DFT results

- InGa6P7 in R3m: r²SCAN E_f -0.5 eV/atom
- Ni4Sn3Sb in C2/m: LDA (remark: doubtful: it includes the strain energy of another functional's geometry) E_f -0.2 eV/atom
- C8H21NO4Se in P-1: r2SCAN+D3(BJ) (remark: doubtful: it includes the strain energy of another functional's geometry) E_f -0.4 eV/atom
- SrNiAgSi in R3m: HSE (remark: doubtful: it includes the strain energy of another functional's geometry) E_f -0.3 eV/atom
- ZnSbP in P3m1: TM E_f 0.1 eV/atom
- CO2 (carbon dioxide) in Cmce: BEEF-vdW E_f -1.4 eV/atom
- V2MoS2Se4 in P3m1: r2SCAN+rVV10 E_f -0.9 eV/atom
- BaMoAsO6 in P-31m: GGA-PBEsol E_f -2.1 eV/atom
- RbAg2TlSe2 in C2/m: PET-MAD-S 1.6 (machine-learned potential) E_f -0.6 eV/atom
- ordered Cs2PdTe1.5Se0.5 in C2/m, ordered Cm structure with 0% unlike-atom pairs: optB88-vdW (remark: doubtful: it includes the strain energy of another functional's geometry) E_f -0.9 eV/atom
- Y2LuZn6Al6 in Fmmm: PET-OMat-S (machine-learned potential) E_f -0.4 eV/atom
- C24H14N2O2Te2 in P21/c: revTPSS (remark: doubtful: it includes the strain energy of another functional's geometry) E_f 0.0 eV/atom
- PbHg4S3Se2 in I4mm: r2SCAN-L (remark: doubtful: it includes the strain energy of another functional's geometry) E_f -0.1 eV/atom
- rutile GeO2 in P42/mnm: GGA-PBEsol (remark: doubtful: two programs disagree under PBEsol) E_f -1.7 eV/atom; vs measured: formation enthalpy = -580.1 kJ/mol (298.15 K)
- C2HgN2O2 in Cmce: mBEEF (remark: doubtful: it includes the strain energy of another functional's geometry) E_f 0.4 eV/atom; vs measured: formation enthalpy = 64 kcal/mol (298 K)
- ordered Mg0.5Hg0.5Te in Amm2: optB86b-vdW (remark: doubtful: it includes the strain energy of another functional's geometry) E_f -0.5 eV/atom